{"formula": "Hf₃As", "sg": "C2/c, monoclinic", "xc": "DFT-r2SCAN", "density of states at the Fermi energy including spin-orbit interaction [per eV per atom]": 0.51}
{"formula": "KPu₃Cl₈", "sg": "Pm-3m, cubic", "xc": "r2SCAN+rVV10", "absolute value of the spin moment μS at the Pu site (SOC included) [μ_B]": 5.16, "net spin moment μS from a spin-orbit calculation [μB per formula unit]": 16.60}
{"formula": "Sr₂Pd₄P₃", "sg": "I-4m2, tetragonal", "xc": "DFT-r2SCAN", "G-modulus [GPa]": 42.3, "elastic modulus (E) [GPa]": 112, "Poisson ratio (ν)": 0.32, "theoretical density [g/cm³]": 6.72, "bulk modulus [GPa]": 105, "universal anisotropy": 0.04}
{"formula": "Ru₃Ir₅", "sg": "Pmm2, orthorhombic", "xc": "DFT-r2SCAN", "average Bader charge of Ru [e]": 0.17, "average Bader charge of Ir [e]": -0.10}
{"formula": "Ba₂GaSbS₅", "sg": "Pnma, orthorhombic", "xc": "r2SCAN+rVV10", "elastic stiffness constant C11 [GPa]": 70.4, "elastic stiffness constant C12 [GPa]": 17.4, "elastic stiffness constant C13 [GPa]": 14.9, "elastic stiffness constant C22 [GPa]": 67.9, "elastic stiffness constant C23 [GPa]": 29.1, "elastic stiffness constant C33 [GPa]": 49.3}
{"formula": "La(H₂PO₂)₃", "sg": "P-1, triclinic", "xc": "DFT-r2SCAN", "elastic stiffness constant C45 [GPa]": -2.5, "elastic stiffness constant C46 [GPa]": -2.5, "elastic stiffness constant C56 [GPa]": 1.2}
{"formula": "Sr₅Ir₂Ga₅", "sg": "C2/m, monoclinic", "xc": "DFT-r2SCAN", "hyperbolic bandwidth [eV]": 0.00, "average interband contribution to Im(ε) in the 800–2500 nm range": 32}
{"formula": "Rh₂SiSb", "sg": "P2₁/m, monoclinic", "xc": "DFT-r2SCAN", "elastic stiffness constant C46 [GPa]": -8.4}
{"formula": "Ta₂Pd₉Ga", "sg": "P4/mmm, tetragonal", "xc": "DFT-r2SCAN", "tantalum 5d density of states at the Fermi energy per eV per tantalum atom": 1.73, "palladium 4d density of states at the Fermi energy per eV per palladium atom": 0.25, "gallium 4s density of states at the Fermi energy per eV per gallium atom": 0.018, "gallium 4p density of states at the Fermi energy per eV per gallium atom": 0.79}
{"formula": "CuCdAlS₃", "sg": "Cm, monoclinic", "xc": "r2SCAN shifted to the HSE06 gap", "long-wavelength refractive index": 2.37, "clamped-ion dielectric permittivity ε(∞)": 5.61, "refractive index at 589 nm": 2.54, "zero-frequency electronic birefringence Δn(0)": 0.063, "double refraction for 589 nm light": 0.064, "lowest photon energy with direct absorption coefficient α_dir ≥ 1 μm⁻¹ [eV]": 2.25}
{"formula": "LaZnGeO", "sg": "P4/nmm, tetragonal", "xc": "DFT-r2SCAN", "remark": "metallic, and in good metals electrons carry most of the heat", "bulk-to-shear modulus ratio": 1.92, "longitudinal sound velocity vL [km/s]": 4.26, "shear-wave speed cs [km/s]": 2.36, "Debye velocity [km/s]": 2.63, "Debye temperature θD [K]": 293, "minimum lattice thermal conductivity [W m⁻¹ K⁻¹]": 0.70}
{"formula": "TlPb₂NpBr₈", "sg": "P2/m, monoclinic", "case": "Mössbauer hyperfine parameters of 237Np", "xc": "DFT-r2SCAN", "chemical isomer shift of neptunium with respect to NpAl₂ [mm/s]": 30}
{"formula": "Tl3LaSm2Te6", "sg": "C2/m", "xc": "r2SCAN+rVV10 shifted to the HSE06 gap", "remark": "4f levels left out", "calculated absorption onset relative to the band gap [eV]": 1.29, "lowest photon energy with direct absorption coefficient α_dir ≥ 10 μm⁻¹ [eV]": 2.91, "direct contribution to the absorption coefficient at 589 nm [per μm]": 0.016, "theoretical maximum power conversion efficiency of a 0.5 μm thick solar cell from direct absorption [%]": 5.6}
{"formula": "Sr2BiCmO6", "sg": "P21/c", "xc": "DFT-HSE06", "calculated Eg (direct) [eV]": 2.75}
{"formula": "Rb₃Y₂NpTe₆", "sg": "C2/m, monoclinic", "xc": "r2SCAN+rVV10", "nearest-neighbour Y–Te distance [Å]": 3.10, "nearest-neighbour Np–Te distance [Å]": 3.17, "nearest-neighbour Rb–Te distance [Å]": 3.58}
{"formula": "K₂IrTa₃O₁₂", "sg": "R-3m, rhombohedral", "xc": "DFT-HSE06", "calculated band gap [eV]": 0.00}
{"formula": "Pd₁₂Pt₆Sn", "sg": "R-3, rhombohedral", "xc": "DFT-r2SCAN", "ρ × λ (worst axis) [×10⁻¹⁶ Ω m²]": 12.4, "transport spin polarisation [%]": 7}
{"formula": "MgZr₆Te₂", "sg": "P-62m, hexagonal", "xc": "DFT-r2SCAN", "enthalpy of formation [eV atom⁻¹]": -0.43}
{"formula": "YNbCo₂Sb₂", "sg": "Pmn2₁, orthorhombic", "xc": "r2SCAN + spin-orbit coupling", "spin-orbit-induced spin splitting in the valence band [meV]": 1, "conduction-band spin splitting Δc [meV]": 6, "conduction-band spin-splitting coefficient α [eV Å]": 0.13}
{"formula": "Pd4Au4Bi", "sg": "I4/mmm", "xc": "DFT-r2SCAN", "shortest Pd–Pd distance [Å]": 2.85, "shortest Au–Au distance [Å]": 2.86, "nearest-neighbour Pd–Bi distance [Å]": 2.90}
{"formula": "RbTl₂UCl₈", "sg": "P2/m, monoclinic", "xc": "r2SCAN+rVV10", "average Bader charge of Rb [e]": 0.88, "average Bader charge of Tl [e]": 0.75, "average Bader charge of U [e]": 2.49, "average Bader charge of Cl [e]": -0.61}
{"formula": "SrLa₂SnN₄", "sg": "Cmcm, orthorhombic", "xc": "DFT-r2SCAN", "La quadrupolar coupling constant CQ (absolute value) [MHz]": 38.1, "max. NQR freq. (La) [MHz]": 8.17, "electric field gradient Vzz at Sn [×10²¹ V/m²]": -12.5, "EFG asymmetry parameter η at the Sn site": 0.34}
{"formula": "ordered Ba₀.₅Ca₀.₅CO₃", "sg": "P2₁/m, monoclinic", "observed": "bulk modulus = 57 GPa (barytocalcite, monoclinic, single crystal, 300 K, high-pressure single-crystal and powder XRD)", "xc": "DFT-r2SCAN", "K0 [GPa]": 64}
{"formula": "NaCd₂F₅", "sg": "Cmcm, orthorhombic", "xc": "DFT-HSE06", "calculated band gap [eV]": 5.44}
{"formula": "Ga2SnSb", "sg": "I-42d", "xc": "r2SCAN+rVV10", "electric field gradient Vzz at Sb [×10²¹ V/m²]": 0.78, "EFG asymmetry parameter η at the Sb site": 0.00, "Sb quadrupolar coupling constant CQ (absolute value) [MHz]": 10.2, "max. NQR freq. (Sb) [MHz]": 3.05}
{"formula": "WRh2Ir", "sg": "Ama2", "xc": "DFT-r2SCAN", "density of states at the Fermi energy including spin-orbit interaction [per eV per atom]": 0.68, "atomization energy per atom with SOC [eV atom⁻¹]": 6.44}
{"formula": "TiMn2C", "sg": "P4/nmm", "xc": "DFT-r2SCAN", "ε2^inter(0.5 eV)": 17, "ε2^inter(0.75 eV)": 20, "ε2^inter(1 eV)": 16, "ε2^inter(1.25 eV)": 17, "ε2^inter(1.5 eV)": 18, "ε2^inter(2 eV)": 19}
{"formula": "C16H12ClNOS", "sg": "P-1", "xc": "r2SCAN+rVV10", "electron density-of-states effective mass [m_0]": 9.2, "effective density of states in the conduction band at 300 K [cm^-3]": 7.1e+20, "energy of the next conduction band above the lowest one [eV]": 0.01, "mh [m_0]": 5.2, "hole density-of-states effective mass [m_0]": 4.5, "effective density of states in the valence band at 300 K [cm^-3]": 2.4e+20}
{"formula": "Fe₂RhGa", "sg": "F-43m, cubic", "xc": "DFT-r2SCAN", "optical absorption per unit volume of a small spherical particle in water between 400 and 700 nm [μm²/μm³]": 14, "optical absorption per unit volume of a small spherical particle in water between 700 and 1350 nm [μm²/μm³]": 5.4}
{"formula": "C₁₀H₁₃ClO₂", "sg": "P2₁, monoclinic", "xc": "r2SCAN+rVV10", "electron density-of-states effective mass [m_0]": 9.8, "effective density of states in the conduction band at 300 K [cm^-3]": 7.7e+20, "energy of the next conduction band above the lowest one [eV]": 0.00, "mh [m_0]": 5.4, "hole density-of-states effective mass [m_0]": 5.9, "effective density of states in the valence band at 300 K [cm^-3]": 3.6e+20}
{"formula": "CeNdGeCl₂", "sg": "P3m1, trigonal", "xc": "r2SCAN+rVV10", "total magnetization excluding the 4f moments of neodymium [μB per formula unit]": 0.00}
{"formula": "Sr₂Pd₂Ge", "sg": "Fdd2, orthorhombic", "xc": "DFT-r2SCAN", "real part of the dielectric function at 633 nm": -4.7, "imaginary permittivity ε″ at 633 nm": 15}